Calculated properties

C2NTa3 [P63mc] / r²SCAN / calculated density 14.52 g/cm³ / energy relative to competing phases 97 meV/atom / E_coh per atom 8.13 eV/atom / N(E_F) 0.14 per eV per atom
B2MgN2 [R-3m] / r²SCAN / V/N 7.2 Å^3/atom
Ca2CrO6Ru [R-3] / r²SCAN / E_f -2.42 eV/atom
Mn2O6TcTi [R3] / r2SCAN+U / calculated density 5.26 g/cm³ / energy relative to competing phases -1 meV/atom
NaO4Pt3 [Pm-3n] / r²SCAN / V/N 11.6 Å^3/atom [expt.: volume 11.51 Å³/atom (diffraction)]
F4O4Si3 [P212121] / r²SCAN / E_f -3.18 eV/atom
I5Nb [P63/mmc] / HSE06 / computed smallest direct gap 1.90 eV
GeIrLiO4 [Imma] / PBEsol / E_f -1.47 eV/atom
Li2BaSnSe4 [I-42m] / r2SCAN+rVV10 / computed band-gap energy 2.05 eV [expt.: band gap 2.18 eV (powder)]
Cl4K3Mg2P [R-3m] / r2SCAN+rVV10 / E_f -1.87 eV/atom
CoCrO4 [Cmmm] / r2SCAN+U / bulk modulus B 251 GPa
Cu2S3Si [Cmc21] / HSE06 / computed smallest direct gap 2.63 eV [expt.: Cu2S3Si (Cc): band gap 2.56 eV (powder)]
EuMgMo2N4 [P-3m1] / r²SCAN / modulus of elasticity in shear 164 GPa / Young's modulus 402 GPa
AgFeS2 [P-4m2] / r²SCAN / net magnetic moment μ 0.00 Bohr magnetons per atom
GaGeTe [R-3m] / r2SCAN+rVV10 / calculated density 5.40 g/cm³ / energy relative to competing phases -3 meV/atom / E_coh per atom 3.48 eV/atom [expt.: density 5.3 g/cm³ (rhombohedral, directly measured, below X-ray density)]
Sb5U3Zr [P63/mcm] / r²SCAN / computed band-gap energy 0.00 eV
C2H2N3Cl [Cmc21] / r2SCAN+D4 / calculated density 1.62 g/cm³ / energy relative to competing phases 466 meV/atom
FeLiMnO4 [Pmn21] / r2SCAN+U / V/N 9.7 Å^3/atom
B2 PdZn [Pm-3m] / r²SCAN / calculated density 10.25 g/cm³ / E_coh per atom 3.37 eV/atom / N(E_F) 0.39 per eV per atom
Ni3Sn4 [C2/m] / r²SCAN / E_f -0.17 eV/atom [expt.: formation enthalpy -168 kJ/mol (solution calorimetry in liquid tin)]
Bi4SnTe7 [P-3m1] / r2SCAN+rVV10 / −ΔE_rxn for O2 uptake 5.25 eV per molecule / relative mass taken up as O2 in the first step 1.7 %
Ge6PdY2 [Amm2] / r²SCAN / net magnetic moment μ 0.00 Bohr magnetons per atom
Cl6NiPtRb2 [Fm-3m] / r2SCAN+rVV10 / E_f -1.39 eV/atom
Co2Fe3Y [P6/mmm] / r²SCAN / E_f -0.09 eV/atom